First-principles data

crystal; space group; system; theory; volume [A^3/atom]; experimental value
V2O5 (vanadium pentoxide); P2; spin-restricted; r²SCAN+rVV10; 12; V2O5 (Pmmn): volume = 12.65 Å³/atom (diffraction)
ErYO6Se; I4_1/a; -; r²SCAN+rVV10; 12; -
AgNi3As3; P2_1/m; -; r²SCAN+rVV10; 15; -
Ti2Co3YN4; C2/m; -; r2SCAN; 11; -
YMoAlC; P2/c; -; r2SCAN; 16; -
Tm2Sr3Si5; P2_1/m; -; r2SCAN; 25; -
InSc4N5; P4/nmm; -; r2SCAN; 14; -
SmRb3Sb2; Cmce; -; r²SCAN+rVV10; 45; -
La3As4; P-1; -; r²SCAN+rVV10; 29; -
trigonal dititanium carbide; R-3m; spin-restricted; r2SCAN; 13; -
PrH3; P213; -; r2SCAN; 11; -
half-Heusler IrTiAs; -; -; PBEsol; 17; -
SnCoNiCuS4; P1; -; r²SCAN+rVV10; 19; -
Bi2ZnZrO6; P-3m1; -; r²SCAN+rVV10; 17; -
Ru2Ni2La2PbBaO12; R-3; -; r2SCAN; 12; -
Ga3LaO6; Pnma; -; r2SCAN; 11; -
Nb2SnO7; C2/c; -; r²SCAN+rVV10; 12; -
GaKTe2; Fdd2; -; r²SCANh; 37; -
FeOs2Ge; Fm-3m; -; r2SCAN; 14; -
ZrMnGeN3; P4/nmm; -; r2SCAN; 12; -
Ti12Cs23O35; Cm; -; r²SCAN+U; 24; -
MoSc2N; P4/nmm; -; r2SCAN; 15; -
CuLu3O5; P2_1/c; -; r2SCAN; 14; -
OsRe4WC3; P6_3mc; -; r2SCAN; 12; -